Calculated properties

* ScGa<sub>2</sub>AlO<sub>6</sub> in R3, (0001) biaxial strain, ε = -1.5%: MACE-MPA-0 (machine-learned potential) V/N 9.9 Å^3/atom
* InVO4 in Cmmm: PET-OMat-S (machine-learned potential) V/N 11.8 Å^3/atom; vs expt.: InVO4 (Cmcm): volume 13.53 Å³/atom (diffraction)
* Au<sub>2</sub>SnBi in P-6m2: PBEsol V/N 23.9 Å^3/atom
* nickel(II) oxide in Fm-3m, pressurized to 5 GPa: PBE (remark: doubtful) V/N 8.8 Å^3/atom; vs expt.: NiO (Fm-3m) at ambient pressure: volume 9.11 Å³/atom (diffraction)
* GaAl<sub>2</sub>As<sub>3</sub> in I-4m2: PBE V/N 23.7 Å^3/atom
* BST50 in P4mm, [110] axis strained uniaxially by -1.6%: PBEsol V/N 12.2 Å^3/atom
* TaNbC2 in R-3m, at 6 GPa: AM05 V/N 10.8 Å^3/atom
* NaSi in C2/c, +0.8% biaxial strain in the (001) plane: PBEsol V/N 23.2 Å^3/atom; vs expt.: unstrained NaSi (C2/c): volume 24.23 Å³/atom (293 K, diffraction)